First-principles data

A neutral Ga vacancy (5-fold site) in Sr2Pt4Ga3As (space group C222) (30-atom cell, from the pure elements) was studied in DFT-r2SCAN, where its energy of formation equals 2.0 eV. Within r2SCAN+rVV10, AgCu2Sb3Sn3 (space group R3) is found to have a volume of 23 Å^3/atom. The (10-10) surface of NaN3 (space group R-3m) (6.3 Å film) was studied in DFT (LDA), where its calculated E_g^dir equals 2.369 eV. CaO12Pb4Ru2Sr (space group P-1) was studied in DFT-PBEsol, where its density of states N(E) averaged over approximately E_F ± 0.4 eV equals 0.382 states/eV per atom, its spin polarization ratio near the Fermi energy equals 10.60 %, its maximum atom-resolved spin moment equals 1.149 μ_B and its mixing energy relative to SrRuPb2O6 and CaRuPb2O6 in the P21/c structure equals 6.607 meV atom⁻¹. Within DFT-HSE06, AgAlSe2 (space group R-3m) is found to have a calculated E_g^dir of 2.246 eV. In experiments on AgAlSe2 (I-42d), the band gap is 2.55 eV. Within DFT-PBEsol, the (001) surface of FeTeO3F (space group P21/c) (18.5 Å film) (remark: not the ground state) is found to have a surface energy per unit area of 1.1 J/m². Substitutional molybdenum on the tungsten site (MoW) in Mn4RuW (space group F-43m) (sublattice concentration 1/4) was studied in BLYP (remark: doubtful: it includes the strain energy of another functional's geometry), where its ΔE_sub equals 0.0 eV. Within DFT-r2SCAN, a neutral Rh vacancy in RhPdNi2Ge2 (space group P4mm) (24-atom cell) is found to have an average nearest-neighbor outward relaxation at the defect site of -0.007 Å and a largest displacement of a host atom of 0.037 Å.